cubic InN, neutral vacant N site (Va_N), cell size N_atoms = 32 / PBEsol / calculated widest DOS gap near the Fermi level E_F: 0.937 eV / calculated E_LUMO − E_HOMO: 0.000 eV; vs measured: undoped InN (zincblende, F-43m): band gap = 0.61 eV (direct)
ZrSiC2 (P3m1), neutral C vacancy (next to 1 Si and 3 Zr), 32-atom cell / r²SCAN / calculated widest DOS gap near the Fermi level E_F: 0.590 eV / calculated E_LUMO − E_HOMO: 0.000 eV
W4S5Se3 (Cm, no. 8) / GFN1-xTB (tight binding) / calculated widest DOS gap near the Fermi level E_F: 1.450 eV / calculated E_LUMO − E_HOMO: 1.450 eV
AgP2BiSe6, isolated sheet / HSE06 / calculated widest DOS gap near the Fermi level E_F: 2.446 eV / calculated E_LUMO − E_HOMO: 2.446 eV
Zn4TeS3 (P-43m, no. 215) / mBJ / calculated widest DOS gap near the Fermi level E_F: 2.566 eV / calculated E_LUMO − E_HOMO: 2.566 eV
AlLiO2 (P4_12_12, no. 92), substitutional Mg impurity at the Li site (Mg_Li), 1 of 8 replaced / PBEsol / calculated widest DOS gap near the Fermi level E_F: 4.189 eV / calculated E_LUMO − E_HOMO: 0.000 eV
GeSi2 (Pm), neutral Si vacancy (site 6 of 8), 24-atom cell / PBE / calculated widest DOS gap near the Fermi level E_F: 0.430 eV / calculated E_LUMO − E_HOMO: 0.430 eV
Ba2SrZr2SnO9 (Cmmm) / HSE06+D3(BJ)-ATM / calculated widest DOS gap near the Fermi level E_F: 5.221 eV / calculated E_LUMO − E_HOMO: 5.221 eV
KSbO3 (R-3) / r2SCAN+rVV10 / calculated widest DOS gap near the Fermi level E_F: 3.627 eV / calculated E_LUMO − E_HOMO: 3.627 eV
GaInSSe (P-6m2, no. 187), substitutional Cd impurity at the In site (Cd_In), 1 of 8 replaced / PBE+D3(BJ) / calculated widest DOS gap near the Fermi level E_F: 0.453 eV / calculated E_LUMO − E_HOMO: 0.000 eV
W3MoS8 (Pmm2), neutral S-on-W antisite (site 1 of 3), 24-atom cell / GFN1-xTB (tight binding) (remark: doubtful: it relaxed to a cell whose proportions differ from the given one's by over 8%) / calculated widest DOS gap near the Fermi level E_F: 0.522 eV / calculated E_LUMO − E_HOMO: 0.153 eV; vs measured: Mo0.25W0.75S2 (alloy, P63/mmc): band gap = 2.27 eV (1 layer, 300 K, scanning tunnelling spectroscopy)
B2AlN3 (P3m1, no. 156) / r²SCAN / calculated widest DOS gap near the Fermi level E_F: 3.731 eV / calculated E_LUMO − E_HOMO: 3.731 eV
NbLaBa2O6 (C2/m, no. 12), neutral vacant La site (Va_La), cell size N_atoms = 40 / HSE03 / calculated widest DOS gap near the Fermi level E_F: 2.269 eV / calculated E_LUMO − E_HOMO: 0.090 eV / total spin magnetic moment of the cell: 3 Bohr magnetons / largest local magnetic moment (spin contribution): 0.617 Bohr magnetons
cubic SrF2 (Fm-3m), Ag substituting for Sr, 1 in 8 / HSE06 / calculated widest DOS gap near the Fermi level E_F: 4.766 eV / calculated E_LUMO − E_HOMO: 2.702 eV / total spin magnetic moment of the cell: 1 Bohr magnetons / largest local magnetic moment (spin contribution): 0.680 Bohr magnetons
HfZrO4 (I-4m2, no. 119), substitutional Bi impurity at the Hf site (Bi_Hf), 1 of 5 replaced / HSE06@PBE / calculated widest DOS gap near the Fermi level E_F: 3.191 eV / calculated E_LUMO − E_HOMO: 0.962 eV / total spin magnetic moment of the cell: 1 Bohr magnetons / largest local magnetic moment (spin contribution): 0.175 Bohr magnetons
CdHgSe2 (P-4m2), neutral Hg-on-Cd antisite, 32-atom cell / HSE06 / calculated widest DOS gap near the Fermi level E_F: 0.668 eV / calculated E_LUMO − E_HOMO: 0.668 eV
MnSc2Se4 (I4_1/amd, no. 141), substitutional Zn impurity at the Mn site (Zn_Mn), 1 of 4 replaced / PBE / calculated widest DOS gap near the Fermi level E_F: 0.254 eV / calculated E_LUMO − E_HOMO: 0.254 eV
2H-GaAgO2, substitutional Sn impurity at the Ga site (Sn_Ga), dopant: Sn, 12.5% / LDA / calculated widest DOS gap near the Fermi level E_F: 0.224 eV / calculated E_LUMO − E_HOMO: 0.000 eV; vs measured: undoped GaAgO2 (β, cristobalite type): band gap = 2.18 eV
TiZrHfGeO8 (I-4, no. 82), neutral Li interstitial (Li_i), cell size N_atoms = 24 / r²SCAN / calculated widest DOS gap near the Fermi level E_F: 3.360 eV / calculated E_LUMO − E_HOMO: 0.000 eV
WMoSe4 (Pmma), I substituting for Se (next to 2 Mo and 1 W), 1 in 16 / rev-vdW-DF2 / calculated widest DOS gap near the Fermi level E_F: 0.503 eV / calculated E_LUMO − E_HOMO: 0.000 eV; vs measured: Mo0.5W0.5Se2 (monolayer, P63/mmc): optical gap = 1.65 eV (monolayer, 12 K, photoluminescence)
SnSiGeO6 (P1, no. 1), neutral vacant O site (Va_O) (site 5 of 6), cell size N_atoms = 27 / HSE06 / calculated widest DOS gap near the Fermi level E_F: 4.377 eV / calculated E_LUMO − E_HOMO: 4.377 eV
ZnTe / HSE06@PBE / calculated widest DOS gap near the Fermi level E_F: 1.894 eV / calculated E_LUMO − E_HOMO: 1.894 eV; vs measured: band gap = 2.39 eV (2 K)
α-GeTe / LAK (remark: doubtful: the k-points may have missed a band edge, or a crossing of bands) / calculated widest DOS gap near the Fermi level E_F: 0.420 eV / calculated E_LUMO − E_HOMO: 0.420 eV; vs measured: band gap = 0.6 eV (distorted rock salt)
Al4SbAs3 (P-43m) / LDA / calculated widest DOS gap near the Fermi level E_F: 0.719 eV / calculated E_LUMO − E_HOMO: 0.719 eV